Ba2Sr2Cu (P4/mmm), neutral point defect V_Ba (12-fold site), vs. pure elements, 30 atoms/cell by HSE06 (remark: doubtful: it includes the strain energy of another functional's geometry) => defect formation energy 0.79 eV
RaTe(110) surface (Fm-3m), d_slab = 12.6 Å by HSE06 => calculated band gap 2.04 eV
VMo2(001) surface (C2/m), d_slab = 13.1 Å by HSE06 => calculated band gap 0.00 eV
ordered PbS0.8Se0.2 (I4/m) by SCAN+rVV10 => mean electron mass 0.16 m_e
MnFe8Pt3 (Cmmm) by r2SCAN (remark: not the ground state) => density of states within about 0.4 eV of the Fermi level 0.703 states/eV per atom, spin polarisation near the Fermi level -67.56 %, largest spin moment on one atom 3.765 μB
Zn3V2O8 (Cmce), P substituting for Zn (site 1 of 2), 1 in 6 by DD-RSH-CAM (remark: doubtful) => calculated widest gap near the Fermi level 1.770 eV; vs expt.: undoped Zn3V2O8 (Cmce): band gap = 2.96 eV (powder, UV-vis absorption edge with integrating sphere)
Sc2C (P-3m1), point defect Au_Sc, substituted fraction x = 1/18 by r2SCAN => lattice constant a 3.310 Å, lattice constant c 5.572 Å, mean distance from the doped site to its 3 nearest neighbours 2.466 Å, change in volume per atom -2.337 %
huntite-type LaFe3B4O12, point defect S_O (site 3 of 3), 8.33% S doping by HISS (remark: not the ground state) => calculated widest gap near the Fermi level 3.442 eV, calculated gap between filled and empty levels 3.442 eV, net spin moment of the cell 15 μB, largest spin moment on one atom 4.250 μB
BaCo2N2, (101) film, about 8 Å thick (on the ordered crystal's own axes) by HSE06 => work function 3.57 eV
Be2PN3 (Cmc21) by HSE06 => calculated widest gap near the Fermi level 6.329 eV, calculated gap between filled and empty levels 6.329 eV
AgCu4Al3 (Pmma), point defect Cd_Ag, substituted fraction x = 1/4 by r2SCAN => substitution energy 0.32 eV
SnGe3 (R-3m), Al substituting for Sn, 1 in 8 by LDA => substitution energy -0.02 eV
Bi5SbSe3Te6, neutral point defect V_Te (site 5 of 6) in a sheet, 30-atom simulation cell by HSE06 (remark: doubtful) => electron affinity 4.51 eV
SrO, (10-11) film, about 15 Å thick, with S for the outermost O by HSE12 => calculated band gap 2.41 eV
Y4AsP2Se (P2/m), point defect Te_Se, substituted fraction x = 1/4 by SevenNet-l3i5 (machine-learned potential) => substitution energy 1.19 eV
SrAg2SiSSe3 (P1), neutral point defect V_Se (site 3 of 3), 32-atom simulation cell by HSE06 => calculated widest gap near the Fermi level 1.840 eV, calculated gap between filled and empty levels 1.840 eV
TiVMo2N4 (P-6m2) by HSE12 => density of states within about 0.2 eV of the Fermi level 0.263 states/eV per atom
EuCdPb(11-20) surface (P63mc), d_slab = 7.5 Å by HSEsol => calculated band gap 0.00 eV
ScPd2In7(100) surface (I4/mmm), d_slab = 4.5 Å by HSE06 (remark: doubtful: it includes the strain energy of another functional's geometry) => surface energy 0.88 J/m2
MoSeTe (P-3m1) by M06 => calculated widest gap near the Fermi level 1.510 eV, calculated gap between filled and empty levels 1.510 eV
Zr2NbRh(110) surface (P4/mmm), d_slab = 11.6 Å by PBEsol => work function 4.02 eV
SnS2 (R-3m), 2D slab, 2-layer by LDA => electron affinity 5.53 eV; vs expt.: SnS2 (P-3m1): electron affinity = 4.16 eV (single crystal, 300 K, slight surface contamination, possible band bending, XPS and IPES)
MgIrZn2 (I4/mmm) by HSE06 (remark: doubtful: it includes the strain energy of another functional's geometry) => energy of formation -0.34 eV/atom
CdHg2Zn2Se5 (Imm2), (010) surface, 4.2 Å film by HSE06 => ionization energy 5.88 eV